Simulation summary

PET-OMat-S (machine-learned potential) run on Fe2MnRh6Ti3 [C2/m, No. 12] (remark: not the ground state) finished: B0 = 162 GPa
HSE06+D3(BJ) run on C24H20ClNO2Te2 [P-1] (remark: doubtful) finished: directionally averaged hole effective mass (harmonic mean) = 5.297 m₀
HSE06+D3 run on tetragonal CHN, at 2 GPa finished: calculated smallest direct gap = 8.146 eV
DFT (r2SCAN) run on FeAgS2 [I-4, No. 82] finished: volume per atom = 20.7 Å^3/atom; vs measured: FeAgS2 (I-42d): volume = 20.62 Å³/atom (diffraction)
vdW-DF2 run on Co3N [P6_322, No. 182] finished: calculated electronic band gap = 0.00 eV
PBEsol+DMFT run on Mo2Ir3Co3 [Pm] finished: largest long-lived d-shell local moment in the paramagnetic state = 0.466 Bohr magnetons, max. d-shell μ_inst = 1.767 Bohr magnetons, quasiparticle mass enhancement = 1.461
BEEF-vdW run on Li2GeCl4 [I4/mmm, No. 139], constrained to the Li2GeBr4 lattice finished: electron effective mass m* = 0.39 m₀
hybrid DFT (HSE06) run on CdZnSnO4 [P2/m] finished: calculated smallest direct gap = 2.387 eV, median optical transition energy E_med = 9.885 eV